Simulation summary

Calculations on diamond cubic Si (Fd-3m) with PET-OMat-S (machine-learned potential) yield a shear modulus (Hill average) of 59.82 GPa, a Young's modulus (Hill average) of 145.8 GPa, an energy relative to the C2/m structure of -71.63 meV/atom, a Poisson's ratio (Hill average) of 0.218, a Vickers hardness (empirical estimate) of 9.032 GPa and a longitudinal speed of sound in a polycrystal of 8.528 km/s. In experiments on it, the shear modulus is 66.5 GPa, the Young's modulus is 169 GPa (diamond, 298 K, in the (111) plane), the Poisson's ratio is 0.279, the Knoop hardness is 1150 kgf/mm² (diamond, 300 K) and the longitudinal speed of sound is 8430 m/s.

With MACE-MPA-0 (machine-learned potential), we obtain for hexagonal La2O3 a shear modulus (Hill average) of 33.44 GPa, a Young's modulus (Hill average) of 90.81 GPa, an elastic constant C11 of 182.7 GPa, an elastic constant C12 of 110.9 GPa, an elastic constant C13 of 71.61 GPa and an elastic constant C33 of 122.9 GPa.

Calculations on BaPbF4 (R-3m) with GGA-PBE yield a shear modulus (Hill average) of 22.45 GPa, a Young's modulus (Hill average) of 59.91 GPa, an elastic constant C11 of 89.01 GPa, an elastic constant C12 of 45.37 GPa and an elastic constant C13 of 45.71 GPa.

With PET-MAD-S 1.6+D3(BJ) (machine-learned potential), we obtain for MgScS2I (I-4m2) a shear modulus (Hill average) of 17.39 GPa, a Young's modulus (Hill average) of 47.09 GPa, an elastic constant C11 of 66.40 GPa, an elastic constant C12 of 39.50 GPa, an elastic constant C13 of 45.74 GPa and an elastic constant C33 of 100.5 GPa.

With GGA-PBEsol, we obtain for Ba2InSbO6 (P4/mmm) a shear modulus (Hill average) of 79.91 GPa, a Young's modulus (Hill average) of 200.4 GPa, an elastic constant C11 of 273.6 GPa, an elastic constant C12 of 82.20 GPa, an elastic constant C13 of 71.87 GPa and an elastic constant C33 of 227.9 GPa.

With PET-OMAD-S (machine-learned potential), we obtain for Pb4SiGe5 (Imm2) a shear modulus (Hill average) of 16.13 GPa, a Young's modulus (Hill average) of 43.20 GPa, a Poisson's ratio (Hill average) of 0.339, a longitudinal speed of sound in a polycrystal of 3.094 km/s, a transverse speed of sound in a polycrystal of 1.527 km/s and an elastic Debye temperature of 165.6 K.

With PET-OMat-S (machine-learned potential), we obtain for FeCoB2 (P21/m) a shear modulus (Hill average) of 144.3 GPa and a Young's modulus (Hill average) of 369.3 GPa.

With PET-OMat-S (machine-learned potential), we obtain for Zn2Mn2AsSb (P4mm) a shear modulus (Hill average) of 24.22 GPa, a Young's modulus (Hill average) of 49.66 GPa, an elastic constant C11 of 27.35 GPa, an elastic constant C12 of 14.96 GPa, an elastic constant C13 of 6.87 GPa and an elastic constant C33 of 45.78 GPa.

Calculations on Sc2GaN3 (P-3m1) with GGA-PBEsol yield a shear modulus (Hill average) of 119.2 GPa, a Young's modulus (Hill average) of 302.3 GPa, an elastic constant C11 of 424.2 GPa, an elastic constant C12 of 132.1 GPa and an elastic constant C13 of 102.2 GPa.

Calculations on CdHgSe2 (Pmn21) with PET-MAD-S 1.6 (machine-learned potential) yield a shear modulus (Hill average) of 14.57 GPa, a Young's modulus (Hill average) of 39.64 GPa, a Poisson's ratio (Hill average) of 0.361, a longitudinal speed of sound in a polycrystal of 3.166 km/s, a transverse speed of sound in a polycrystal of 1.478 km/s and an elastic Debye temperature of 160.7 K.

Calculations on cubic BaZrO3 (Pm-3m) with MACE-MPA-0 (machine-learned potential) yield a shear modulus (Hill average) of 85.47 GPa, a Young's modulus (Hill average) of 215.4 GPa, an elastic constant C11 of 285.1 GPa, an elastic constant C12 of 81.87 GPa, an elastic constant C44 of 76.12 GPa and a Poisson's ratio (Hill average) of 0.260. Measurements on it find a shear modulus of 103 GPa, a Young's modulus of 240.5 GPa (polycrystal, 96% dense, 298 K) and a Poisson's ratio of 0.237 (polycrystal, 96% dense, 298 K).

Calculations on PtAs (P63/mmc) with PET-OMat-S (machine-learned potential) yield a shear modulus (Hill average) of 16.17 GPa, a Young's modulus (Hill average) of 46.70 GPa, a highest zone-centre vibration of the computed cell of 199.7 cm⁻¹ and a Poisson's ratio (Hill average) of 0.445.

Calculations on Co3Pd (P-6m2) with SevenNet-0 (machine-learned potential) yield a shear modulus (Hill average) of 58.88 GPa, a Young's modulus (Hill average) of 158.8 GPa, an elastic constant C11 of 261.1 GPa, an elastic constant C12 of 157.5 GPa, an elastic constant C13 of 93.42 GPa and an elastic constant C33 of 364.8 GPa.

With PET-OMat-S (machine-learned potential), we obtain for TiNbCo2Si2 (P21/m) a shear modulus (Hill average) of 100.6 GPa and a Young's modulus (Hill average) of 256.6 GPa.

Calculations on MgO (F-43m) with MACE-MPA-0 (machine-learned potential) yield a shear modulus (Hill average) of 51.21 GPa, a Young's modulus (Hill average) of 133.6 GPa, an elastic constant C11 of 146.9 GPa, an elastic constant C12 of 96.89 GPa and an elastic constant C44 of 82.42 GPa. When MgO (Fm-3m) is measured, the shear modulus is 131 GPa and the Young's modulus is 294.7 GPa (ceramic, 298 K, sample density 3.506 g/cm3).

Calculations on CGeSi14 (P-42m) with GFN1-xTB (tight binding) yield a shear modulus (Hill average) of 49.43 GPa, a Young's modulus (Hill average) of 126.2 GPa, an elastic constant C11 of 143.1 GPa, an elastic constant C12 of 70.49 GPa, an elastic constant C13 of 70.57 GPa and an elastic constant C33 of 139.8 GPa.

Calculations on zinc-blende SnGe with PET-MAD-S 1.6 (machine-learned potential) yield a shear modulus (Hill average) of 20.36 GPa, a Young's modulus (Hill average) of 53.69 GPa, an elastic constant C11 of 67.44 GPa, an elastic constant C12 of 40.26 GPa and an elastic constant C44 of 26.70 GPa.

With SevenNet-0 (machine-learned potential), we obtain for K2VNbO6 (P4/mmm) a shear modulus (Hill average) of 99.55 GPa, a Young's modulus (Hill average) of 250.4 GPa, an elastic constant C11 of 337.4 GPa, an elastic constant C12 of 80.87 GPa, an elastic constant C13 of 87.38 GPa and an elastic constant C33 of 364.9 GPa.

With PET-OMAD-S+D3(BJ) (machine-learned potential), we obtain for ZnSiN2 (P3m1) a shear modulus (Hill average) of 94.64 GPa, a Young's modulus (Hill average) of 243.7 GPa, an elastic constant C11 of 330.5 GPa, an elastic constant C12 of 129.3 GPa, an elastic constant C13 of 98.67 GPa and an elastic constant C33 of 408.9 GPa.

Calculations on delafossite CuScO2 (R-3m) with PET-MAD-S 1.6 (machine-learned potential) yield a shear modulus (Hill average) of 51.49 GPa, a Young's modulus (Hill average) of 138.2 GPa, an elastic constant C11 of 215.0 GPa, an elastic constant C12 of 67.16 GPa, an elastic constant C13 of 102.5 GPa and an elastic constant C33 of 411.8 GPa.

Calculations on Pb3SeTe2 (P-3m1) with LDA yield a shear modulus (Hill average) of 30.18 GPa, a Young's modulus (Hill average) of 76.03 GPa, an elastic constant C11 of 91.96 GPa, an elastic constant C12 of 25.38 GPa and an elastic constant C13 of 41.61 GPa.

Calculations on Cd5ZnS5Se (P31m) with PET-OMat-S (machine-learned potential) yield a shear modulus (Hill average) of 18.67 GPa, a Young's modulus (Hill average) of 50.13 GPa, an elastic constant C11 of 78.07 GPa, an elastic constant C12 of 42.93 GPa, an elastic constant C13 of 36.27 GPa and an elastic constant C33 of 90.66 GPa.

Calculations on Ga5PSb4 (R3m) with PET-OMat-S (machine-learned potential) yield a shear modulus (Hill average) of 29.48 GPa, a Young's modulus (Hill average) of 73.37 GPa, an elastic constant C11 of 90.91 GPa, an elastic constant C12 of 28.75 GPa, an elastic constant C13 of 22.43 GPa and an elastic constant C33 of 101.5 GPa.

With SevenNet-0 (machine-learned potential), we obtain for Co (Fm-3m) a shear modulus (Hill average) of 56.43 GPa, a Young's modulus (Hill average) of 146.8 GPa, an elastic constant C11 of 168.5 GPa, an elastic constant C12 of 99.44 GPa, an elastic constant C44 of 78.41 GPa and a Poisson's ratio (Hill average) of 0.300. Measurements on it find a Young's modulus of 199.7 GPa (β (fcc), 298 K), a C11 of 225 GPa (298 K), a C12 of 160 GPa (298 K), a C44 of 92 GPa (298 K) and a Poisson's ratio of 0.337 (β (fcc), 298 K). Measurements on Co (P63/mmc) find a shear modulus of 77.47 GPa (averaged experimental value referred to 0 K).

With GFN1-xTB (tight binding), we obtain for Ga7N2P3As2 (Cm) a shear modulus (Hill average) of 37.31 GPa and a Young's modulus (Hill average) of 94.83 GPa.

Calculations on Zn5HgS6 (P3m1) with Stillinger-Weber (force field) yield a shear modulus (Hill average) of 22.76 GPa, a Young's modulus (Hill average) of 62.22 GPa, an elastic constant C11 of 106.3 GPa, an elastic constant C12 of 59.33 GPa, an elastic constant C13 of 62.95 GPa and an elastic constant C33 of 120.4 GPa.

Calculations on Ge7Si (P3m1) with GGA-PBEsol yield a shear modulus (Hill average) of 49.99 GPa, a Young's modulus (Hill average) of 121.5 GPa, an elastic constant C11 of 143.6 GPa, an elastic constant C12 of 40.34 GPa, an elastic constant C13 of 27.92 GPa and an elastic constant C33 of 158.9 GPa.

Calculations on Fe4Co3Ni (I4/mmm) with EAM (force field) yield a shear modulus (Hill average) of 61.50 GPa, a Young's modulus (Hill average) of 164.9 GPa, an elastic constant C11 of 302.1 GPa, an elastic constant C12 of 56.33 GPa, an elastic constant C13 of 158.8 GPa and an elastic constant C33 of 199.5 GPa.

With PET-OMat-S (machine-learned potential), we obtain for HfGe4SiN8 (C2/m) a shear modulus (Hill average) of 142.8 GPa and a Young's modulus (Hill average) of 346.7 GPa.

Calculations on TiV2NbO8 (Immm) with SevenNet-0 (machine-learned potential) yield a shear modulus (Hill average) of 59.12 GPa, a Young's modulus (Hill average) of 162.9 GPa, a Poisson's ratio (Hill average) of 0.378, a longitudinal speed of sound in a polycrystal of 8.047 km/s, a transverse speed of sound in a polycrystal of 3.564 km/s and an elastic Debye temperature of 538.1 K.

With SevenNet-0 (machine-learned potential), we obtain for HgZn3S2Se2 (P3m1) a shear modulus (Hill average) of 20.01 GPa, a Young's modulus (Hill average) of 53.58 GPa, an elastic constant C11 of 82.62 GPa, an elastic constant C12 of 45.52 GPa, an elastic constant C13 of 35.87 GPa and an elastic constant C33 of 100.2 GPa.

Calculations on InAlO3 (R3c) with GGA-PBE yield a shear modulus (Hill average) of 94.38 GPa, a Young's modulus (Hill average) of 238.4 GPa, an elastic constant C11 of 351.5 GPa, an elastic constant C12 of 142.9 GPa and an elastic constant C13 of 81.37 GPa.